r2SCAN meta-GGA run on Sr4SSe3 (space group P4/mmm) finished: lattice parameter along the a axis = 4.398 angstrom, length of lattice vector c = 12.43 angstrom, D_calc = 4.277 g/cc, mean NN distance = 3.077 angstrom
r2SCAN meta-GGA run on SiC (space group Imm2), -0.8% equibiaxial strain in (100) finished: lattice parameter along the a axis = 3.099 angstrom, lattice parameter b = 9.313 angstrom, length of lattice vector c = 4.464 angstrom, D_calc = 3.101 g/cc, mean NN distance = 1.756 angstrom, shortest Si nearest-neighbour distance = 1.893 angstrom; vs experiment: unstrained SiC (4H, P63mc): density = 3.2 g/cm³
r2SCAN meta-GGA run on YbRu2P2 (space group I4/mmm) finished: lattice parameter along the a axis = 4.031 angstrom, D_calc = 9.325 g/cc, mean NN distance = 2.484 angstrom
r²SCAN+D3(BJ) run on GaS (space group R-3m) finished: lattice parameter along the a axis = 3.586 angstrom, length of lattice vector c = 23.17 angstrom, D_calc = 3.931 g/cc, mean NN distance = 2.328 angstrom, shortest S nearest-neighbour distance = 2.328 angstrom, maximum distance from S to its first-shell neighbors = 2.328 angstrom; vs experiment: a = 3.605, c = 23.45 Å (3-layer polytype, powder X-ray diffraction); GaS (hexagonal (lamellar), P63/mmc): density = 3.86 g/cm³